crystal  space group  case  method  remark  result  measured
trigonal Ta4CP2N  P-3m1, trigonal  on the lattice of V4CP2N  PBEsol  -  resistivity at 300 K 22.9 μΩ cm  -
trigonal Zr2Hf2C  P-3m1, trigonal  -  r²SCAN+D3(BJ)  -  formation energy -0.47 eV per atom  -
tetragonal SnIn2S  I-42d, tetragonal  +0.75% uniaxial strain along [110]  HSE06  -  volume 31.1 Å³ per atom  -
Nb3CuAu2Zn6  Cmmm  -  PBEsol  -  volume 15.0 Å³ per atom  -
monoclinic Bi4CdZnSr4  Cm, monoclinic  -  r²SCAN  -  lowest optical phonon at the zone centre (negative if imaginary) 43.99 cm⁻¹  -
YScV2O8  I-4  -  r²SCAN+D3(BJ)  -  static dielectric constant 20.1  -
monoclinic ZnHg3Te4  Pm, monoclinic  -  Stillinger-Weber (force field)  -  lowest optical phonon at the zone centre (negative if imaginary) 39.25 cm⁻¹  -
LaZrNbO6  P312  -  HSE06  -  calculated band gap 5.31 eV  -
tetragonal Au4HfSc  P4/mmm, tetragonal  -  r²SCAN+SOC  -  formation energy -0.80 eV per atom  -
orthorhombic Mg5Ti3  Pmmm, orthorhombic  on the lattice of Ti3In5  HSE06  -  lowest optical phonon at the zone centre (negative if imaginary) 151.2 cm⁻¹  -
orthorhombic Ga3AlBa4O10  Fmm2, orthorhombic  -  r²SCAN  doubtful  hole mass (harmonic mean over directions) 2.155 m_e  -
trigonal Cu3Te2  P-3m1, trigonal  -  PET-OMAD-S (machine-learned potential)  without LO-TO splitting  highest zone-center phonon frequency 185 cm⁻¹  -
CaICl  C2/m  -  vdW-DF3-opt1  -  volume 33.1 Å³ per atom  -
cubic AlTi3B  Pm-3m, cubic  -  PBEsol+DMFT  -  largest lasting moment of a d shell in the paramagnet 0.115 μB; largest instantaneous moment of a d shell 1.603 μB; mass enhancement of the quasiparticles 1.182  -
tetragonal PtCuCaSi2  I-4m2, tetragonal  -  HSE12  without LO-TO splitting  highest zone-center phonon frequency 406 cm⁻¹  -
IrCu2Al3  Cmmm  -  PBEsol  -  longitudinal speed of sound in a polycrystal 5.505 km/s; transverse speed of sound in a polycrystal 2.802 km/s; elastic Debye temperature 397.1 K  -
tetragonal ZnAu2Cu  I-4m2, tetragonal  -  PBEsol  -  elastic constant C13 137.1 GPa; elastic constant C33 197.9 GPa; elastic constant C44 27.47 GPa; Drude plasma energy (mean over directions) 8.072 eV; Drude plasma energy (in the basal plane) 7.737 eV; Drude plasma energy (along c) 8.704 eV  -
Zr2WIn  P4/mmm  -  PET-OMat-S (machine-learned potential)  -  lowest optical phonon at the zone centre (negative if imaginary) 114.0 cm⁻¹  -
tetragonal V2Ta  I4/mmm, tetragonal  -  PBEsol  -  calculated band gap 0.00 eV  V2Ta (C-15, Fd-3m): band gap = 0 eV (a metal, no gap)
monoclinic SiGe  C2/c, monoclinic  -  GFN1-xTB (tight binding)  -  volume 23.1 Å³ per atom  -
Pd7Cd  Fm-3m  +2.4% uniaxial strain along [110], other dimensions held  HISS  -  calculated band gap 0.00 eV  -
tetragonal LuYH4  P4/nmm, tetragonal  2 + 2 superlattice  PBEsol  -  resistivity from phonons at 300 K (in the basal plane) 12.39 μΩ cm; resistivity from phonons at 300 K (along c) 12.51 μΩ cm; electron-phonon coupling constant λ 0.250; electrons' mean free path at 300 K 11.74 nm  -
rhombohedral Hg3S2Te  R3m, rhombohedral  -  PBEsol  -  elastic constant C44 10.83 GPa; Poisson's ratio (Hill average) 0.380; longitudinal speed of sound in a polycrystal 2.975 km/s; transverse speed of sound in a polycrystal 1.308 km/s; elastic Debye temperature 144.4 K  -
monoclinic Ga5P4Sb  Cm, monoclinic  -  LDA  doubtful  hole mass (harmonic mean over directions) 0.167 m_e  -
hexagonal InN  P-6m2, hexagonal  -  PET-OMAD-S (machine-learned potential)  -  volume 13.1 Å³ per atom  InN (P63mc): volume = 15.39 Å³/atom (diffraction)
monoclinic InCaGe  C2/m, monoclinic  -  SevenNet-0 (machine-learned potential)  without LO-TO splitting  highest zone-center phonon frequency 133 cm⁻¹  -
half-Heusler BiMgCu  -  at 3 GPa  r²SCAN  -  density of states within about 0.2 eV of the Fermi level 0.144 states/eV per atom  -
triclinic MoLuO4F  P-1, triclinic  -  r²SCAN  -  mean electron effective mass 1.89 electron masses  -
tetragonal PbMg2SiP4  I-4, tetragonal  -  PBEsol  doubtful  static dielectric constant 14.4  -
ScZrPd4Ga2  P-6m2  -  r²SCAN+SOC  -  calculated band gap 0.00 eV  -
CdSiS3  R-3  -  PBEsol+D3(BJ)  -  mean electron effective mass 0.48 electron masses  -
hexagonal Ga2NiZr6  P-62m, hexagonal  at 4 GPa  OFR2  -  density of states within about 0.2 eV of the Fermi level 1.080 states/eV per atom  -